Computed values

CsIO3 (cesium iodate) in No. 160 was studied in DFT (r2SCAN), where its volume equals 20.6 Å³ per atom. Measurements on it find a volume of 20.37 Å³/atom (296 K, diffraction).
Within r²SCAN+rVV10, Li3PbSb3Te7 in No. 146 is found to have a net magnetic moment of 0.00 μB per atom.
C40 vanadium disilicide was studied in DFT (r2SCAN), where its volume equals 12.5 Å³ per atom. In experiments on it, the volume is 12.82 Å³/atom (diffraction).
Within DFT (r2SCAN), KY3Zn4Te2 in No. 166 is found to have a density of 5.22 g/cm³, an energy above competing phases of 35 meV/atom, a cohesive energy of 3.27 eV/atom and a states at Fermi level of 0.36 per eV per atom.
Within DFT (r2SCAN), RhAsS in No. 29 is found to have a static dielectric constant of 19.6.
K2Zn2AlAs3 in No. 186 was studied in DFT (r2SCAN), where its formation energy equals -0.62 eV per atom.
Within r²SCAN+rVV10, ScTaS4 in P2/c is found to have a density of 4.68 g/cm³ and a cohesive energy of 5.59 eV/atom.
Within hybrid DFT (HSE06), K2Lu2HfO6 in C2/m is found to have a computed band gap of 5.85 eV.
Within DFT (r2SCAN), Cs4ThO4 in C2/m is found to have a net magnetic moment of 0.00 μB per atom.
Within DFT (r2SCAN), SrCaZr2O6 in Pmc21 (remark: without LO-TO splitting) is found to have a highest zone-center phonon frequency of 778 cm⁻¹.
Within DFT (PBE), InS in Pnnm is found to have a mean electron effective mass of 0.46 electron masses. When it is measured, the electron mass is 0.4 m_e (orthorhombic).
Within DFT (r2SCAN), BaAu2In2 in No. 62 is found to have a formation energy of -0.66 eV per atom.
CaHSeI in No. 46 was studied in DFT (r2SCAN), where its formation energy equals -1.26 eV per atom.
Within hybrid DFT (HSE06), ScOI in R-3m is found to have a computed band gap of 2.28 eV.
Cs2TeO3 (cesium tellurite) in No. 150 was studied in the Bethe-Salpeter equation (on r²SCAN's bands), where its binding energy of the lowest singlet exciton by the Bethe-Salpeter equation equals 1.660 eV, its height of the first bright exciton above the lowest singlet equals 0.000 meV, its total oscillator strength of the first bright exciton equals 0.56 per nm³ and its height of the lowest singlet exciton above the lowest triplet equals 731.2 meV.
Ba3GeTe in No. 62 was studied in hybrid DFT (HSE06), where its computed band gap equals 0.00 eV.